Simulation summary

[optB88-vdW] MoSTe (R3m, rhombohedral): cell volume per atom = 22 A^3/atom
[GGA-PBE] potassium iron sulfide (KFe₂S₆) (Fd-3m, cubic) (remark: not the ground state): D(E) averaged from about 0.4 eV below to about 0.4 eV above E_F = 0.802 states/eV per atom, DOS spin polarization near E_F = -32.25 %, highest spin magnetic moment among all atomic sites = 1.769 Bohr magnetons
[HSE] ordered Na₀.₅Li₀.₅S (P6₃/mmc, hexagonal), ε_biax = +0.75% in the (0001) plane (remark: doubtful: it includes the strain energy of another functional's geometry): energy relative to the unstrained structure = 0.929 meV per atom
[GGA-PBEsol] FeNi2 (I4/mmm), +2.4% biaxial strain in the (001) plane: D(E) averaged from about 0.2 eV below to about 0.2 eV above E_F = 0.778 states/eV per atom, avg. Fermi velocity v_F = 3.752 10⁵ m/s, DOS spin polarization near E_F = -54.02 %, highest spin magnetic moment among all atomic sites = 2.597 Bohr magnetons, energy relative to the unstrained structure = 9.185 meV per atom, ⟨σ_∥⟩ (tension positive) = 5.758 GPa
[PET-OMat-S (machine-learned potential)] Fe₅Co₄Pd intermetallic (P4/m, tetragonal), -0.8% axial strain in the [110] direction: energy relative to the unstrained structure = 0.165 meV per atom, applied uniaxial stress (σ > 0 for tension) = -0.523 GPa
[PET-OMat-S (machine-learned potential)] strontium silver bismuth phosphide (SrAg₂BiP) (I4mm, tetragonal): Hill shear modulus = 16.58 GPa, VRH-averaged elastic modulus E = 44.59 GPa, C11 = 78.66 GPa, C12 = 24.27 GPa, C13 = 42.32 GPa, C33 = 56.90 GPa
[PBE+D3] AlBP₂ (P-6m2, hexagonal): formation energy from the elements = 0.4 eV/atom
[RPBE] AlF3 (R-3c), on the lattice of RhF3: m_e* = 0.65 mₑ
[PBEsol+D3(BJ)] SrSi₆N₈ (Imm2, orthorhombic): cell volume per atom = 12 A^3/atom [expt.: volume = 11.64 Å³/atom (diffraction)]
[PET-MAD-S 1.6 (machine-learned potential)] lead platinum sulfide (Pb₃PtS₈) (R-3m, rhombohedral): formation energy from the elements = -0.2 eV/atom
[GGA-PBE] Mn₅FeSn₂ intermetallic (Amm2, orthorhombic), ε_biax = -1.2% in the (010) plane: longest center-to-vertex distance in the Fe coordination polyhedron = 2.965 Å, relative change in the (010) interplanar spacing = 0.978 %
[PET-MAD-S 1.6 (machine-learned potential)] double perovskite Cs2AgInBr6 (Fm-3m), at 1.5 GPa: cell volume per atom = 32 A^3/atom
[GGA-PBE] Li2Pt4BiAsO8 (P4mm): m_e* = 0.42 mₑ
[GGA-PBE] zirconium niobium carbide (ZrNbC₂) (R-3m, rhombohedral): formation energy from the elements = -0.8 eV/atom
[GGA-PBE] KLaZr2O6 (I-42m), +3% biaxial strain in the (100) plane: reciprocal of the direction-averaged inverse hole effective mass = 1.323 mₑ
[PET-OMAD-S (machine-learned potential)] SrCaAsI (Pmm2, orthorhombic): cell volume per atom = 43 A^3/atom
[SevenNet-l3i5 (machine-learned potential)] RuNiAl₂ intermetallic (P4/mmm, tetragonal): cell volume per atom = 13 A^3/atom
[RPBE+D3+SOC] GaS, sheet: CBM depth below vacuum = 3.6 eV
[GGA-PBEsol] Rb2PbCdBr6 (P4/mmm): formation energy from the elements = -1.3 eV/atom
[PET-OMat-S (machine-learned potential)] L10 MnPd (remark: not the ground state): formation energy from the elements = -0.2 eV/atom
[PET-OMat-S (machine-learned potential)] InGaAsSb (Pmm2, orthorhombic): cell volume per atom = 30 A^3/atom
[RPBE] tantalum molybdenum carbide (TaMoC₂) (R-3m, rhombohedral), at a pressure of 9 GPa: cell volume per atom = 11 A^3/atom
[GGA-PBE] Hg₄SnGeSe₈ (C2, monoclinic), +2.4% axial strain in the [010] direction: theoretical smallest direct gap = 0.331 eV
[GGA-PBE] face-centered cubic Zr: calculated density = 6.519 g/cm3, average nearest-neighbor distance = 3.203 Å, cell length a = 4.530 Å, d_min(Zr–any atom) = 3.203 Å [expt.: Zr (α, P63/mmc): density = 6.5 g/cm³]